Mg2BN2Br (space group No. 15); MACE-MPA-0 (machine-learned potential) (remark: without LO-TO splitting); highest zone-center phonon frequency: 1666 cm⁻¹
ZrRuIrAl (space group F-43m); mTASK (remark: doubtful); hole mass (harmonic mean over directions): 0.121 m_e
chalcopyrite SnZnAs2, -1% isotropic strain within the (001) plane; DFT-HSE06; theoretical smallest direct gap: 0.683 eV; energy relative to the unstrained cell: 1.567 meV/atom; mean in-plane stress, positive in tension: -0.986 GPa [expt.: unstrained SnZnAs2 (I-42d): band gap 0.7 eV]
Zr2ScLa3Mg2O2 (space group No. 69); MACE-MPA-0 (machine-learned potential) (remark: doubtful: the cell and its end members may not have kept one structure); energy of mixing from MgSc2ZrO and MgLa2ZrO in the P4/mmm structure: 25.17 meV/atom
L12 SnNi3, +3% isotropic strain within the (001) plane; PET-MAD-S 1.6 (machine-learned potential); energy relative to the unstrained cell: 15.07 meV/atom; mean in-plane stress, positive in tension: 5.975 GPa
Hf3Co (space group P4/mmm); PBEsol+DMFT; theoretical band gap: 0.00 eV
wurtzite CdS, uniaxial strain ε = +3% along [0001]; PET-OMAD-S (machine-learned potential); volume: 25.0 Å³ per atom [expt.: unstrained CdS (P63mc): volume 25.12 Å³/atom (diffraction)]
TlRb2CsCl4 (space group No. 10); DFT (LDA); mean electron effective mass: 0.61 electron masses
Al3Ga4Ba4Si (space group No. 121); DFT-r2SCAN; highest zone-centre vibration of the computed cell: 269.8 cm⁻¹
L10 IrTa; DFT-PBEsol (remark: without LO-TO splitting); highest zone-center phonon frequency: 179 cm⁻¹
BaPdCuGa (space group R3m), -1.5% biaxial strain in the (0001) plane; TM; volume: 22.3 Å³ per atom
CsCaI3 (space group Cmcm), on the lattice of CsPbI3; RS-DDH; theoretical band gap: 5.77 eV
Bi4Sn2ZnHg (space group No. 82); DFT-PBEsol; volume: 35.9 Å³ per atom
InBi (space group P4/nmm), +2.4% biaxial strain in the (001) plane; DFT-HSE06 (remark: doubtful); density of states within about 0.2 eV of the Fermi level: 0.251 states/eV per atom; energy relative to the unstrained cell: 6.649 meV/atom
Ba4N2BrI (space group No. 166); r²SCANh; theoretical band gap: 1.90 eV
CdZn2STeSe (space group C2); DFT-PBEsol; bulk modulus: 58 GPa
BaLaTi2O5 (space group P4/mmm); DFT-PBEsol; formation energy: -3.10 eV per atom
SrKSb (space group No. 194); DFT (LDA); volume: 32.7 Å³ per atom
AlGa2ZnBa (space group No. 119), uniaxial strain ε = +2% along [001]; HSE03+SOC; volume: 22.6 Å³ per atom
Hg3Cd2S3Se2 (space group No. 44), -2.4% isotropic strain within the (001) plane; Stillinger-Weber (force field) (remark: without LO-TO splitting); highest zone-center phonon frequency: 358 cm⁻¹
CdCu2GeSe2Te2 (space group No. 42); PET-MAD-S 1.6 (machine-learned potential) (remark: without LO-TO splitting); highest zone-center phonon frequency: 234 cm⁻¹
Ca2ThTe2S2 (space group Cmmm); DFT-PBEsol (remark: doubtful: two programs disagree under PBEsol); mean electronic relative permittivity: 7.967; long-wavelength refractive index (mean over directions): 2.823
Bi2MgCaRb2 (space group No. 115); PET-OMat-S (machine-learned potential); lowest optical phonon at the zone centre (negative if imaginary): 50.58 cm⁻¹
CoRhP (space group No. 129); PBEsol+SOC; theoretical band gap: 0.00 eV